monoclinic In2Sc2BN5 (Cm, no. 8) was studied in PBE, where its calculated smallest direct gap equals 0.792 eV.

Experimentally, unstrained LiCl (Fm-3m) has a band gap of 9.4 eV. rocksalt lithium chloride (Fm-3m, no. 225) (+1% biaxial strain in the (001) plane) was studied in GW (G0W0@PBE), where its calculated smallest direct gap equals 9.026 eV.

Within PBE0, trigonal ScInO3 (P3m1, no. 156) is found to have a calculated smallest direct gap of 4.372 eV.

trigonal ordered GaSe0.25S0.75 (P3m1, no. 156) was studied in GW (G0W0@PBE), where its calculated smallest direct gap equals 2.442 eV.

rhombohedral ordered Sc0.625Al0.375N (R-3m, no. 166) (at 8 GPa) was studied in r2SCAN, where its calculated smallest direct gap equals 1.915 eV.

monoclinic Bi4Sb2Te9 (C2/m, no. 12) (-1.5% uniaxial strain along [010]) was studied in B3LYP, where its calculated smallest direct gap equals 0.743 eV.

Within PBE, orthorhombic Cs2Se3 (Cmc21, no. 36) is found to have a calculated smallest direct gap of 0.850 eV.

In the lab, LaLuO3 (Pnma) shows an optical gap of 5.6 eV (at an unstated temperature, on a single crystal). trigonal lanthanum lutetium oxide (P3m1, no. 156) was studied in PBEsol, where its calculated smallest direct gap equals 4.427 eV.